First-principles data

According to r2SCAN meta-GGA, orthorhombic Cu<sub>4</sub>Cd<sub>2</sub>HfSnS<sub>8</sub> (Amm2) (-0.8% strain applied along the [100] axis) has a computed band gap of 0.75 eV.
At the r2SCANh level, monoclinic C<sub>28</sub>H<sub>14</sub>O<sub>6</sub> (P2<sub>1</sub>/c) (at 8 gigapascals) shows a computed band gap of 0.90 eV.
According to GGA-PBEsol, monoclinic SnWO<sub>5</sub> (C2) (+1% strain applied along the [010] axis) has a computed band gap of 2.32 eV.
According to optB88-vdW, trigonal Pb<sub>3</sub>Zn<sub>3</sub>S<sub>2</sub>Se<sub>4</sub> (P3m1) has a computed band gap of 0.74 eV.
According to HSE06 hybrid DFT, stannite copper zinc germanium selenide (I-42m) has a computed band gap of 0.88 eV. As measured, Cu2ZnGeSe4 (phase not stated) has a band gap of 1.6 eV (direct).
At the HSE06+D3 level, monoclinic C<sub>5</sub>H<sub>13</sub>Cl<sub>3</sub>N<sub>2</sub>Zn (P2<sub>1</sub>) (at 6 gigapascals) shows a computed band gap of 7.04 eV.
According to LDA (VWN), orthorhombic MoTlOF<sub>2</sub> (Imma) (ordered C2/m structure) has a computed band gap of 0.00 eV.
At the HSE06 hybrid DFT level, rhombohedral Au<sub>6</sub>In<sub>5</sub>Bi (R32) (+1.5% strain applied along the [1-100] axis) shows a computed band gap of 0.00 eV.
At the HSE06 hybrid DFT level, orthorhombic Hf<sub>2</sub>Si<sub>2</sub>CGe<sub>3</sub> (Cmm2) shows a computed band gap of 0.00 eV.
According to GGA-PBEsol, triclinic KSeO<sub>4</sub> (P-1) has a computed band gap of 3.15 eV.
According to M05-2X, monoclinic SnPtS<sub>4</sub> (C2/m) has a computed band gap of 3.97 eV.
At the PBEsol+D3(BJ) level, orthorhombic C<sub>6</sub>H<sub>6</sub>N<sub>2</sub>O<sub>2</sub> (Pna2<sub>1</sub>) shows a computed band gap of 2.68 eV.
At the HSE06 hybrid DFT level, orthorhombic Hf<sub>3</sub>TiO<sub>8</sub> (Cmmm) (using the Hf<sub>3</sub>ZrO<sub>8</sub> cell parameters) shows a computed band gap of 3.09 eV.
At the rev-vdW-DF2 level, monoclinic niobium oxide dibromide (C2/m) shows a computed band gap of 0.65 eV.
At the r2SCAN meta-GGA level, CsFe2P2 (I4/mmm) (on the lattice of CsFe2As2) shows a computed band gap of 0.00 eV.
According to r2SCAN+rVV10, WTa3Te8 (P-6m2) (at 8 GPa) has a computed band gap of 0.00 eV.
At the GGA-PBEsol level, triclinic Fe<sub>8</sub>Pt<sub>6</sub>CoPd (P-1) (at 15 gigapascals) shows a computed band gap of 0.00 eV.
According to HSE06 hybrid DFT, cubic zinc peroxide (Pa-3) ([111] axis strained by +3%, remaining dimensions unchanged) has a computed band gap of 4.27 eV. As measured, ZnO2 (Pa-3) has a band gap of 4.6 eV (nanostructure, optical absorption).
According to DD-PBE0, monoclinic Mg<sub>3</sub>Al<sub>2</sub>P<sub>4</sub> (C2/c) (at 6 gigapascals) has a computed band gap of 1.73 eV.
At the HSE06 hybrid DFT level, cubic NaSrTiBiO<sub>6</sub> (F-43m) (using the NaSrZrBiO<sub>6</sub> cell parameters) shows a computed band gap of 1.64 eV.
According to MS-PBEl, tetragonal MnCu<sub>4</sub>Al<sub>5</sub> (P4/mmm) (using the MnCu<sub>4</sub>Zn<sub>5</sub> cell parameters) has a computed band gap of 0.00 eV.
At the HSE06 hybrid DFT level, NbGa (Pnma) shows a computed band gap of 0.00 eV.
According to HSE06 hybrid DFT, calcium metagermanate wollastonite (P-1) ((001) in-plane biaxial strain of +2.4%) has a computed band gap of 5.19 eV.
At the WC level, tetragonal PbB<sub>2</sub>Te<sub>4</sub> (I422) shows a computed band gap of 0.81 eV.